1. hexagonal VReS₂Te₂ (P6̄m2), +1% biaxial strain in the (0001) plane: PBE+D3(BJ) length of lattice vector a 3.293 Å, cell length c 12.18 Å, volumetric mass density 8.075 g/cm^3, ⟨d_NN⟩ 2.541 Å, minimum distance from V to its nearest neighbors 2.373 Å, maximum first-shell V–neighbour separation r_max 2.373 Å
2. tetragonal W₃MoO₁₂ (I4mm), -1% uniaxial strain along [110]: LDA length of lattice vector a 7.478 Å, cell length c 7.790 Å, volumetric mass density 6.401 g/cm^3, ⟨d_NN⟩ 1.821 Å, minimum distance from W to its nearest neighbors 1.755 Å, maximum first-shell W–neighbour separation r_max 2.123 Å
3. GaBNP (Pmn21): r2SCAN length of lattice vector a 3.195 Å, lattice constant b 5.545 Å, cell length c 5.288 Å, volumetric mass density 4.449 g/cm^3, ⟨d_NN⟩ 1.772 Å
4. tetragonal AgMnNiF₆ (P4₂nm): PBE+U length of lattice vector a 4.917 Å, cell length c 9.941 Å
5. orthorhombic TaNbW₂Se₈ (Pmm2), +0.8% biaxial strain in the (010) plane: rev-vdW-DF2 length of lattice vector a 3.400 Å, lattice constant b 12.91 Å, cell length c 5.899 Å, volumetric mass density 8.167 g/cm^3, ⟨d_NN⟩ 2.577 Å, minimum distance from Ta to its nearest neighbors 2.580 Å
6. tetragonal Tm₂MnC₂ (P4/mbm): PBE length of lattice vector a 6.308 Å, cell length c 3.477 Å
7. trigonal TaSi₂CGe₂ (P3m1), at 3 GPa: PBEsol (remark: doubtful: the cells may differ in a second way, such as a distortion that only some of them made, so their differences needn't come from the stated change) length of lattice vector a 2.984 Å, cell length c 11.63 Å, volumetric mass density 7.298 g/cm^3, ⟨d_NN⟩ 2.208 Å, minimum distance from Ge to its nearest neighbors 2.404 Å, maximum first-shell Ge–neighbour separation r_max 2.688 Å
8. Hf2Ti3Mo3N8 (Pm), +1% uniaxial strain along [001]: PBE length of lattice vector a 6.077 Å, lattice constant b 3.041 Å, cell length c 9.139 Å, volumetric mass density 8.854 g/cm^3, ⟨d_NN⟩ 2.119 Å, minimum distance from N to its nearest neighbors 2.082 Å
9. RuNiCuAl (P4mm), -2% uniaxial strain along [001]: PBEsol length of lattice vector a 2.939 Å, cell length c 5.553 Å, volumetric mass density 8.666 g/cm^3, ⟨d_NN⟩ 2.472 Å, minimum distance from Ru to its nearest neighbors 2.537 Å, maximum first-shell Ru–neighbour separation r_max 2.939 Å
10. Zn3S2Te (P3m1): LDA length of lattice vector a 3.918 Å, cell length c 9.621 Å, volumetric mass density 5.034 g/cm^3, ⟨d_NN⟩ 2.341 Å
11. hexagonal lithium zinc antimonide (P6₃mc), -1.2% uniaxial strain along [010]: LDA length of lattice vector a 4.295 Å, cell length c 7.013 Å, volumetric mass density 5.703 g/cm^3, ⟨d_NN⟩ 2.655 Å, minimum distance from Sb to its nearest neighbors 2.617 Å, maximum first-shell Sb–neighbour separation r_max 3.189 Å; vs experiment: unstrained LiZnSb (GaGeLi type, P63mc): a = 4.431, c = 7.157 Å (diffractometer), density 5.222 g/cm³
12. tetragonal NaLiSc₂Te₄ (P4/mmm): PBE length of lattice vector a 6.030 Å, cell length c 5.851 Å, volumetric mass density 4.919 g/cm^3, ⟨d_NN⟩ 2.926 Å
13. monoclinic HfNb₅C₅ (Cm): PBE length of lattice vector a 5.508 Å, lattice constant b 9.571 Å, cell length c 5.503 Å, volumetric mass density 8.525 g/cm^3, ⟨d_NN⟩ 2.150 Å, conventional unit cell angle β 109.3 degrees
14. trigonal Sr₃Zr₂NbO₉ (P3̄m1), +0.75% uniaxial strain along [11-20]: PBE length of lattice vector a 5.851 Å, cell length c 7.141 Å, volumetric mass density 5.325 g/cm^3, ⟨d_NN⟩ 2.219 Å, maximum first-shell Sr–neighbour separation r_max 2.947 Å, strain averaged over the two transverse directions -0.229 %
15. tetragonal Y₂Co₂In (P4/mbm): PBE length of lattice vector a 7.112 Å, cell length c 3.963 Å
16. La2Ni2In (P4/mbm): r2SCAN length of lattice vector a 7.626 Å, cell length c 3.868 Å, volumetric mass density 7.529 g/cm^3, ⟨d_NN⟩ 2.799 Å, minimum distance from Ni to its nearest neighbors 2.534 Å, maximum first-shell Ni–neighbour separation r_max 3.052 Å; vs experiment: a = 7.645, c = 3.891 Å (tetragonal Mo2FeB2 type, single crystal, powder XRD)